1. Cd4Hg4S7Se in Pm, +1% biaxial strain in the (001) plane, other dimensions held: SevenNet-0 (machine-learned potential) E_strained − E_unstrained 1.776 meV per atom, mean biaxial stress (tension positive) 1.032 GPa
2. BiSbTe3 in C2/m, C2/m order with 56% unlike pairs: PBEsol+D3(BJ) formation energy from the elements -0.2 eV per atom
3. Cu in Fm-3m: r²SCAN N(E) within ~0.2 eV of EF 0.285 states/eV per atom, Fermi-surface average of vF 11.41 10⁵ m/s
4. cubic perovskite PbSnO3: RPBE cell volume per atom 15 Å3/atom; vs experimental value: PbSnO3 (Fd-3m): volume = 15.39 Å³/atom (diffraction)
5. lead zirconium titanium oxide (Pb2ZrTiO6) in Pmm2: PBE (remark: doubtful: it includes the strain energy of another functional's geometry) formation energy from the elements -2.4 eV per atom
6. tin nitride (Sn3N4) in I-43d: MACE-MPA-0 (machine-learned potential) arithmetic mean of the Voigt and Reuss shear moduli 39.65 GPa, polycrystalline Young's modulus (Hill) 106.3 GPa, relative energy E_rel (reference: P63/m structure) 23.89 meV per atom; vs experimental value: Sn3N4 (γ, spinel, Fd-3m): shear modulus = 64 GPa (nanoindentation)
7. nickel germanide (Ni3Ge2) in P-6m2: LDA (remark: doubtful: it includes the strain energy of another functional's geometry) formation energy from the elements -0.3 eV per atom
8. yttrium gallium aluminum oxide (YGaAl2O6) in R32, ordering with R3 symmetry, 25% of pairs unlike: MACE-MPA-0 (machine-learned potential) formation energy from the elements -2.8 eV per atom
9. Pb4Al2TaNbO12 in I4/mmm, lattice fixed to that of Ba4Al2TaNbO12: PBE arithmetic mean of the Voigt and Reuss shear moduli 83.96 GPa, polycrystalline Young's modulus (Hill) 209.4 GPa, c11 271.3 GPa, c12 76.55 GPa, c13 91.22 GPa, c33 192.9 GPa
10. Ba2TiSnO6 in P4/mmm, -1% biaxial strain in the (001) plane: PBE calculated minimum direct band gap 2.682 eV
11. In2BPAs2 in I-4m2: PBE cell volume per atom 23 Å3/atom
12. Mo in Im-3m, at 2 GPa: r²SCAN cell volume per atom 16 Å3/atom; vs experimental value: Mo (Im-3m) at ambient pressure: volume = 15.57 Å³/atom (diffraction)
13. BaSrHfTiO6 in Pmm2: PBE static relative permittivity 64
14. Hf2TeSeS2, nanosheet, strained +1% along both in-plane axes: r²SCAN calculated band gap 1.0 eV
15. TlI-type TlCl in Cmcm: PET-OMAD-S (machine-learned potential) bulk modulus B0 19 GPa; vs experimental value: TlCl (Pm-3m): bulk modulus = 24 GPa (adiabatic)
16. tungsten molybdenum rhenium selenide (W2MoReSe8) in P3m1, at a pressure of 2 GPa: PBE+D3(BJ) relative change in volume ΔV/V0 -3.431 %
17. cubic perovskite BaTiO3, (111) plane strained biaxially by -2%: rigid-ion Morse (force field) E_strained − E_unstrained 12.79 meV per atom, mean biaxial stress (tension positive) -8.295 GPa
18. tungsten sulfide (WS2) in P63/mmc, (0001) plane strained biaxially by +1.5%: LDA cell volume per atom 18 Å3/atom; vs experimental value: unstrained WS2 (P63/mmc): volume = 17.68 Å³/atom (diffraction)
19. lithium chloride (LiCl) in I4/mmm: LDA (remark: without LO-TO splitting) ω_max(Γ) 295 1/cm; vs experimental value: LiCl (Fm-3m): highest zone-centre phonon = 201 cm⁻¹ (film, far-infrared transmission)
20. Li3Zn intermetallic in I4/mmm: PBEsol (remark: without LO-TO splitting) ω_max(Γ) 402 1/cm
21. zinc-blende ZnS in F-43m, +2.25% shear strain between [001] and [110]: PBEsol (remark: without LO-TO splitting) ω_max(Γ) 282 1/cm; vs experimental value: unstrained ZnS (F-43m): highest zone-centre phonon = 277 cm⁻¹ (Raman scattering at room temperature)
22. antiperovskite Mn3GaC, AFM, alternating (111) planes: AM05 N(E) within ~0.4 eV of EF 0.898 states/eV per atom, largest single-site spin moment (m_max) 1.484 Bohr magnetons; vs experimental value: Mn3GaC (Pm-3m): ordered moment = 1.8 μB (for Mn, neutron diffraction)
23. manganese gallium aluminum carbide (Mn4GaAlC2) in P-6m2: PBE N(E) within ~0.2 eV of EF 0.599 states/eV per atom, spin polarization near EF -15.59 %, largest single-site spin moment (m_max) 1.816 Bohr magnetons
24. nickel palladium arsenide (NiPdAs) in P-62m: PBE N(E) within ~0.2 eV of EF 0.691 states/eV per atom